DFT results

We ran PBE on neutral interstitial K (K_i) in NbTaK2O6 (P4/mmm) (30 atoms per supercell) and found that its computed maximum gap around the Fermi energy is 1.784 eV and its computed highest occupied to lowest unoccupied eigenvalue gap is 0.000 eV. Experiment gives undoped KTa0.5Nb0.5O3 (alloy) a band gap of 3.6 eV.
When a Sn-on-Sc substitution (SnSc) (site 2 of 2) in Sc4YN5 (C2/m) (1 in every 12 substituted) is calculated with r2SCAN, the computed maximum gap around the Fermi energy is 0.673 eV and the computed highest occupied to lowest unoccupied eigenvalue gap is 0.000 eV.
We ran HSE03 on C substituting for N (site 4 of 8) in GeSi2N4 (Pm) (1 in 16) and found that its computed maximum gap around the Fermi energy is 2.628 eV, its computed highest occupied to lowest unoccupied eigenvalue gap is 1.871 eV, its net magnetic moment of the simulation cell (spin only) is 1 μ_B and its maximum spin magnetic moment on a single atom is 0.382 μ_B.
We ran PBE0@PBE on a neutral W-on-Mo antisite in WMoS3Se (P3m1) (24-atom cell) and found that its computed maximum gap around the Fermi energy is 1.898 eV and its computed highest occupied to lowest unoccupied eigenvalue gap is 1.898 eV.
We ran HSE03 on a neutral Te antisite on the Bi site (TeBi) in a sheet of BiSbTe3 (35 atoms per supercell) and found that its computed maximum gap around the Fermi energy is 0.743 eV, its computed highest occupied to lowest unoccupied eigenvalue gap is 0.000 eV, its net magnetic moment of the simulation cell (spin only) is 1 μ_B and its maximum spin magnetic moment on a single atom is 0.077 μ_B.
We ran PBE0@PBE on ordered Ge1.5Si1.5N4 (P-6) and found that its computed maximum gap around the Fermi energy is 5.552 eV and its computed highest occupied to lowest unoccupied eigenvalue gap is 5.552 eV.
When Ga3InSe3S (P3m1) is calculated with HSE06@PBE, the computed maximum gap around the Fermi energy is 1.410 eV and the computed highest occupied to lowest unoccupied eigenvalue gap is 1.410 eV.
We ran HSE06@PBE on Al2Ga3P3As2 (Cm) and found that its computed maximum gap around the Fermi energy is 1.893 eV and its computed highest occupied to lowest unoccupied eigenvalue gap is 1.893 eV.
When an Ag-on-Cd substitution (AgCd) in defect chalcopyrite Al2CdTe4 (1 in every 5 substituted) is calculated with PBE+D3(BJ), the computed maximum gap around the Fermi energy is 1.705 eV and the computed highest occupied to lowest unoccupied eigenvalue gap is 0.000 eV.
When Ta substituting for Mo in Li2ZrMoO6 (R3) (1 in 4) is calculated with PBEsol, the computed maximum gap around the Fermi energy is 3.105 eV and the computed highest occupied to lowest unoccupied eigenvalue gap is 0.000 eV.
We ran PBE on a Li-on-Ni substitution (LiNi) (site 3 of 3) in Ni3TeO6 (trinickel tellurate) (R3) (1 in every 12 substituted) and found that its computed maximum gap around the Fermi energy is 0.468 eV and its computed highest occupied to lowest unoccupied eigenvalue gap is 0.000 eV. In the lab, Ni3TeO6 (R3) shows an optical gap of 2.6 eV (roughly, the onset of strong interband transitions, at 4.2 and 300 K, from optical transmittance, on a single crystal).
When a neutral vacant In site (VIn) (next to 1 Ga and 3 S) in GaInSSe (P3m1) (32 atoms per supercell) is calculated with rev-vdW-DF2, the computed maximum gap around the Fermi energy is 0.487 eV and the computed highest occupied to lowest unoccupied eigenvalue gap is 0.000 eV.
When a F-on-O substitution (FO) (site 2 of 3) in Ti2LaKO6 (Amm2) (with 8.33% fluorine) is calculated with PBE0, the computed maximum gap around the Fermi energy is 3.448 eV and the computed highest occupied to lowest unoccupied eigenvalue gap is 0.000 eV.
When a neutral Cd antisite on the Te site (CdTe) in HgCdSTe (P3m1) ((0001) biaxial strain ε = +0.8% (indexed on the ordered crystal's axes), 36 atoms per cell) is calculated with HSEsol, the computed maximum gap around the Fermi energy is 0.224 eV and the computed highest occupied to lowest unoccupied eigenvalue gap is 0.224 eV.
We ran r2SCAN on Cs2MnF6 (caesium hexafluoromanganate(IV)) (Fm-3m) and found that its computed maximum gap around the Fermi energy is 3.619 eV and its computed highest occupied to lowest unoccupied eigenvalue gap is 3.619 eV.
We ran r2SCAN on a Nb-on-W substitution (NbW) in a sheet of WSeTe (with 25% niobium) and found that its computed maximum gap around the Fermi energy is 1.233 eV and its computed highest occupied to lowest unoccupied eigenvalue gap is 0.000 eV.
We ran PBE on a neutral vacant N site (VN) (site 5 of 8) in ordered Ge0.5Si2.5N4 (Pm) (28 atoms per supercell) (remark: doubtful) and found that its computed maximum gap around the Fermi energy is 1.720 eV.
When Si substituting for Ga (site 2 of 4) in In3Ga4AlP8 (Pm) (1 in 8) is calculated with PBE, the computed maximum gap around the Fermi energy is 0.634 eV and the computed highest occupied to lowest unoccupied eigenvalue gap is 0.000 eV.
When TiZr2HfO8 (Pm) is calculated with PBE, the computed maximum gap around the Fermi energy is 2.364 eV and the computed highest occupied to lowest unoccupied eigenvalue gap is 2.364 eV.
We ran HSE06@PBE on a Si-on-N substitution (SiN) (site 1 of 2) in BN (boron nitride) (P-6m2) (1 in every 24 substituted) and found that its computed maximum gap around the Fermi energy is 1.921 eV, its computed highest occupied to lowest unoccupied eigenvalue gap is 1.543 eV, its net magnetic moment of the simulation cell (spin only) is 1 μ_B and its maximum spin magnetic moment on a single atom is 0.221 μ_B. In the lab, undoped BN (P-6m2) shows an optical gap of 6.04 eV (deep-UV cryogenic micro-photoluminescence of the exciton).
We ran r2SCAN on a B-on-Ge substitution (BGe) in rutile germanium oxide (1 in every 8 substituted) and found that its computed maximum gap around the Fermi energy is 2.419 eV and its computed highest occupied to lowest unoccupied eigenvalue gap is 0.000 eV. As measured, undoped GeO2 (rutile, P42/mnm) has a band gap of 4.6 eV (single crystal, spectroscopic ellipsometry).
When a neutral vacant Al site (VAl) (4-fold site) in Al2GaInO6 (Cm) (30 atoms per supercell) is calculated with HSE06, the computed maximum gap around the Fermi energy is 1.976 eV, the computed highest occupied to lowest unoccupied eigenvalue gap is 1.168 eV, the net magnetic moment of the simulation cell (spin only) is 3 μ_B and the maximum spin magnetic moment on a single atom is 0.700 μ_B.
We ran PBE+D3(BJ) on a neutral Hf interstitial in HfZrS2Se2 (Pm) (24-atom cell) and found that its computed maximum gap around the Fermi energy is 0.302 eV and its computed highest occupied to lowest unoccupied eigenvalue gap is 0.000 eV.
When a neutral Ag antisite on the K site (AgK) in AgKBr2 (P-3m1) (36 atoms per supercell) is calculated with LDA, the computed maximum gap around the Fermi energy is 1.612 eV and the computed highest occupied to lowest unoccupied eigenvalue gap is 1.612 eV.